Calculated properties

At the PBE level, Zn2PbSn in #6 (-1% (001) biaxial strain) shows a computed band gap of 0.0 eV.

At the mBJ level, Hf2SnSiO8 in #35 shows a computed band gap of 4.3 eV.

At the MACE-MPA-0 (machine-learned potential) level, defect chalcopyrite mercury thiogallate in #82 shows a ΔH_f of -0.6 eV per atom.

At the SevenNet-l3i5 (machine-learned potential) level, cubic PbHfO3 in Pm-3m (started as Pmmm) shows a ν_H of 0.287, an isotropic aggregate V_P of 5.236 km s⁻¹, a transverse elastic wave velocity in the polycrystal of 2.862 km s⁻¹ and a Debye temperature derived from elastic moduli of 391.0 K.

At the vdW-DF level, GeF2 (germanium difluoride) in #62 (uniaxial strain ε = -1.5% along [010]) shows an average electron effective mass of 1.01 m_e.

At the r²SCANh level, Pb2HfTiO6 in #225 (+2% (001) biaxial strain) shows a computed band gap of 3.5 eV.

According to r2SCAN, BaSrZrTiO6 in Pmmm (-2.4% uniaxial strain along [010]) has a computed E_g (direct) of 2.727 eV.

At the PBEsol level, SnC in P63/mmc (on the lattice of TiC) shows an electronic density of states near the Fermi level (within about 0.2 eV) of 0.173 states/eV per atom, a mean carrier speed at the Fermi energy of 5.585 10⁵ m/s, an elastic stiffness constant C11 of 335.4 GPa, an elastic stiffness constant C12 of 448.7 GPa, an elastic stiffness constant C13 of 291.6 GPa and an elastic stiffness constant C33 of 831.6 GPa.

At the HSE06@PBE level, ordered GaTe0.5Se0.5 in #156 (ordering with P3m1 symmetry, 17% of pairs unlike) shows a computed band gap of 0.7 eV. Experiment gives GaTe0.5Se0.5 (alloy, monoclinic, C2/m) a band gap of 1.8 eV (nanostructure, photoluminescence).

According to SevenNet-0 (machine-learned potential), BaGe2O5 in P-1 (remark: without LO-TO splitting) has a highest phonon wavenumber at q = 0 (without LO–TO splitting) of 734 cm^-1.

At the PBE level, Mo (molybdenum) (+1.6% (001) biaxial strain) shows a ρ of 9.899 g/cm³, a mean nearest-neighbour (NN) spacing of 2.755 Å, a minimum distance from Mo to its nearest neighbors of 2.755 Å, a longest Mo bond length in the first coordination shell of 2.755 Å and an ε_zz (z normal to the (001) plane) of -0.994 %. Experimentally, unstrained Mo (bc cubic, Im-3m) has a density of 10.2 g/cm³ (293 K).

According to r2SCAN, PtMoSe2Te2 in #156 (remark: doubtful: it includes the strain energy of another functional's geometry) has a ΔH_f of -0.2 eV per atom.